Within HSE, ZnFeSn2O6 in P1, No. 1 is found to have a sizes of the largest moments within atomic spheres (Fe) of 3.42 μB.
Within r²SCAN, HoMoB4 in Pbam, No. 55 is found to have an energy of formation of -0.7 eV per atom.
Within r²SCAN, MoMn4Ga in F-43m, No. 216 is found to have a reflectance (450 nm) of 58 %, a reflectance (550 nm) of 62 %, a reflectance (633 nm) of 65 % and a reflectance (650 nm) of 64 %.
Within r²SCAN, BaCaAgF7 in P21/c, No. 14 is found to have an energy above hull of 48 meV/atom, a cohesive energy of 4.30 eV/atom and a density of 4.65 g/cm³.
Within r²SCAN, Sn2Ta2O7 in Fd-3m, No. 227 is found to have a volume of 14 Å³ per atom. Measurements on it find a volume of 13.08 Å³/atom (diffraction).
Ti4NiIr in P4/mmm, No. 123 was studied in r²SCAN, where its bulk modulus equals 171 GPa.
Within r2SCAN+rVV10, NpSe2I2 in C2/m, No. 12 is found to have a sizes of spin moments (with spin-orbit coupling, Np) of 3.00 μB.
Within r²SCAN, Sr3Ag3Zn2 in Cmcm, No. 63 is found to have a colour CIELAB (L*) of 86, a colour CIELAB (a*) of 0.00, a colour CIELAB (b*) of 1 and a colour CIELAB (C*) of 1.
Within r²SCAN, La2NiAg3 in Pmm2, No. 25 is found to have an interband ε2 (3 eV) of 7.4 and an interband ε2 (5 eV) of 4.8.
Within HSE, Cs2RbIrO6 in Fm-3m is found to have a computed least direct gap of 1.57 eV, a computed band gap with spin-orbit coupling of 1.49 eV and a computed least direct gap with spin-orbit coupling of 1.51 eV.
La4Mg5Ge6 in Cmc21, No. 36 was studied in r²SCAN, where its states at the Fermi level per eV per atom of its element (La 5d) equals 0.12, its states at the Fermi level per eV per atom of its element (La 4f) equals 0.030, its states at the Fermi level per eV per atom of its element (Ge 4s) equals 0.002 and its states at the Fermi level per eV per atom of its element (Ge 4p) equals 0.095.
Within r²SCAN, Ba2SrZn2 in Cmmm, No. 65 is found to have a field gradient Vzz (Ba) of 1.61 ×10²¹ V/m², a field gradient's asymmetry (Ba) of 0.23, a quadrupole coupling size (Ba) of 9.18 MHz, a highest NQR line (Ba) of 4.63 MHz, a field gradient Vzz (Sr) of -1.42 ×10²¹ V/m² and a field gradient's asymmetry (Sr) of 0.07.
Within r²SCAN, CaCm2S4 in I-42d, No. 122 is found to have a net moment of 0.00 μB per formula unit.
NbMnFeGa in F-43m, No. 216 was studied in r²SCAN (remark: metallic, and in good metals electrons carry most of the heat), where its bulk over shear modulus equals 2.66, its longitudinal sound speed equals 5.24 km/s, its transverse sound speed equals 2.62 km/s, its mean sound speed equals 2.94 km/s, its Debye temperature equals 360 K and its minimum lattice thermal conductivity equals 0.99 W/(m K).
Within r²SCAN, Ba2Pt4Zn5 in Fmmm, No. 69 is found to have a reflectance (450 nm) of 48 %, a reflectance (550 nm) of 55 %, a reflectance (633 nm) of 56 % and a reflectance (650 nm) of 56 %.
Within r²SCAN, Sc3Au4Zn2 in Amm2, No. 38 is found to have an electrons per atom (filled shells, Sc 3d) of 1.9, a band centre from the Fermi level (filled shells, Sc 3d) of -2.25 eV, an electrons per atom (filled shells, Au 5d) of 9.6, a band centre from the Fermi level (filled shells, Au 5d) of -5.16 eV, an electrons per atom (filled shells, Zn 3d) of 10 and a band centre from the Fermi level (filled shells, Zn 3d) of -7.37 eV.
Within r²SCAN, CaHfRh4Si4 in P4/mmm, No. 123 is found to have a states at the Fermi level per eV per atom of its element (Ca 3d) of 0.10, a states at the Fermi level per eV per atom of its element (Hf 5d) of 0.56, a states at the Fermi level per eV per atom of its element (Rh 4d) of 0.18 and a states at the Fermi level per eV per atom of its element (Si 3p) of 0.10.
Within r²SCAN, Mg2Ag3 in Fdd2 is found to have a nearest neighbours (Mg–Ag) of 2.78 Å.
Cs5HgBi2 in C2/c, No. 15 was studied in r2SCAN+rVV10, where its mean Bader basin volume (Cs) equals 45.8 Å³, its mean Bader basin volume (Hg) equals 42.8 Å³ and its mean Bader basin volume (Bi) equals 68.6 Å³.
Within r2SCAN+U, K2MnVCl6 in P21/c, No. 14 is found to have a net moment of 0.8 μB per atom.
Within r²SCAN, Ba2Mg3In2 in C2/m, No. 12 is found to have a magnetisation of 0.019 T and a spin polarisation at Fermi level of 16 %.
Sr2AuGa2 in C2/m, No. 12 was studied in r²SCAN, where its mean Bader basin volume (Sr) equals 21.4 Å³, its mean Bader basin volume (Au) equals 33.1 Å³ and its mean Bader basin volume (Ga) equals 31.1 Å³.
Within r²SCAN, BaCaLaSbO6 in P-1 is found to have a volume of 15 Å³ per atom.
Within r²SCAN, Au2GeTe in R-3m, No. 166 is found to have a colour CIELAB (L*) of 88, a colour CIELAB (a*) of 1, a colour CIELAB (b*) of 3 and a colour CIELAB (C*) of 4.